First-principles data

Q: What does GGA-PBEsol give for tetragonal intermetallic BaCa2Y (space group P4/mmm, no. 123) (remark: without LO-TO splitting)?
A: The maximum zone-center phonon frequency (no LO-TO splitting) is 158 1/cm.

Task: estimate the MACE-MPA-0 (machine-learned potential) result for monoclinic Al2In2PAsSb2 (space group Cm, no. 8) (-1% uniaxial strain parallel to [100]) (remark: without LO-TO splitting).
Answer: maximum zone-center phonon frequency (no LO-TO splitting) 339 1/cm

Q: What does r²SCAN give for tetragonal intermetallic MgAuZn2 (space group I4/mmm, no. 139) (with the lattice vectors of MgPdZn2) (remark: without LO-TO splitting)?
A: The maximum zone-center phonon frequency (no LO-TO splitting) is 296 1/cm.

Q: What does r²SCAN give for tetragonal Be2CuGaTe4 (beryllium copper gallium telluride) (space group I-42m, no. 121) (remark: without LO-TO splitting)?
A: The maximum zone-center phonon frequency (no LO-TO splitting) is 462 1/cm.

Q: What does r²SCAN give for BaTiAs2 (space group P63/mmc) (+2.4% biaxial strain in the (0001) plane) (remark: without LO-TO splitting)?
A: The maximum zone-center phonon frequency (no LO-TO splitting) is 243 1/cm.

Task: estimate the HSE result for ZnCd3SSe2Te (space group Cm) (+2% uniaxial strain along [010]) (remark: without LO-TO splitting).
Answer: maximum zone-center phonon frequency (no LO-TO splitting) 263 1/cm

Q: What does optPBE-vdW give for cubic Sr3NF3 (space group Pm-3m, no. 221) (remark: without LO-TO splitting)?
A: The maximum zone-center phonon frequency (no LO-TO splitting) is 285 1/cm.

Task: estimate the SevenNet-l3i5 (machine-learned potential) result for hexagonal Ag5Si (silver silicide) (space group P-62m, no. 189) (remark: without LO-TO splitting).
Answer: maximum zone-center phonon frequency (no LO-TO splitting) 153 1/cm

Q: What does HSEsol give for SnZrI6 (space group R-3) (remark: without LO-TO splitting)?
A: The maximum zone-center phonon frequency (no LO-TO splitting) is 167 1/cm.

Q: What does LDA give for rhombohedral CdHgSeTe (space group R3m, no. 160) ((0001) plane strained biaxially by +3%) (remark: without LO-TO splitting)?
A: The maximum zone-center phonon frequency (no LO-TO splitting) is 172 1/cm.

Q: What does MACE-MPA-0 (machine-learned potential) give for Sr2Cu2TiSe5 (space group C2/m) (remark: without LO-TO splitting)?
A: The maximum zone-center phonon frequency (no LO-TO splitting) is 194 1/cm.

Task: estimate the optB88-vdW result for tetragonal intermetallic VIr2Rh (space group P4/mmm, no. 123) (+2% equibiaxial strain in (110), other strain components zero) (remark: without LO-TO splitting).
Answer: maximum zone-center phonon frequency (no LO-TO splitting) 192 1/cm

Q: What does optPBE-vdW give for InSnTe3 (space group P-31m) (remark: without LO-TO splitting)?
A: The maximum zone-center phonon frequency (no LO-TO splitting) is 189 1/cm.

Task: estimate the vdW-DF-cx result for cubic intermetallic LiVCoAl (space group F-43m, no. 216) (+2.4% equibiaxial strain in (001), other strain components zero) (remark: without LO-TO splitting).
Answer: maximum zone-center phonon frequency (no LO-TO splitting) 500 1/cm

Task: estimate the Stillinger-Weber (force field) result for tetragonal Hg4SSeTe2 (space group I-42m, no. 121) (remark: without LO-TO splitting).
Answer: maximum zone-center phonon frequency (no LO-TO splitting) 324 1/cm

Task: estimate the rVV10 result for monoclinic SnBrI3 (space group P21, no. 4) (at 4 GPa) (remark: without LO-TO splitting).
Answer: maximum zone-center phonon frequency (no LO-TO splitting) 246 1/cm

Q: What does r2SCAN+rVV10 give for monoclinic Sn2Hg2STe2Se (space group Pm, no. 6) (remark: without LO-TO splitting)?
A: The maximum zone-center phonon frequency (no LO-TO splitting) is 208 1/cm.

Task: estimate the PET-MAD-S 1.6 (machine-learned potential) result for GaAl3N3P (space group Cm) (-1.5% biaxial strain in the (010) plane) (remark: without LO-TO splitting).
Answer: maximum zone-center phonon frequency (no LO-TO splitting) 686 1/cm

Task: estimate the GGA-PBEsol result for monoclinic Ga3Al2N4P (space group Cm, no. 8) (+2% equibiaxial strain in (010), other strain components zero) (remark: without LO-TO splitting).
Answer: maximum zone-center phonon frequency (no LO-TO splitting) 638 1/cm

Q: What does GGA-PBEsol give for trigonal Zn6S5Se (space group P31m, no. 157) (remark: without LO-TO splitting)?
A: The maximum zone-center phonon frequency (no LO-TO splitting) is 333 1/cm.

Q: What does r²SCAN give for wurtzite BP (space group P63mc) (-2.4% uniaxial strain along [0001]) (remark: without LO-TO splitting)?
A: The maximum zone-center phonon frequency (no LO-TO splitting) is 844 1/cm.
As measured, unstrained BP (zinc blende, F-43m) has a highest zone-centre phonon of 794 cm⁻¹ (300 K, Raman scattering).

Q: What does r²SCAN give for tetragonal CaGeP2 (space group I-42d, no. 122) (remark: without LO-TO splitting)?
A: The maximum zone-center phonon frequency (no LO-TO splitting) is 401 1/cm.

Q: What does GGA-PBEsol give for tetragonal intermetallic TaNi6Sn (space group P4/mmm, no. 123) (remark: without LO-TO splitting)?
A: The maximum zone-center phonon frequency (no LO-TO splitting) is 262 1/cm.

Task: estimate the r²SCAN result for monoclinic zirconium ditelluride (ZrTe2) (space group C2/m, no. 12) (remark: without LO-TO splitting).
Answer: maximum zone-center phonon frequency (no LO-TO splitting) 217 1/cm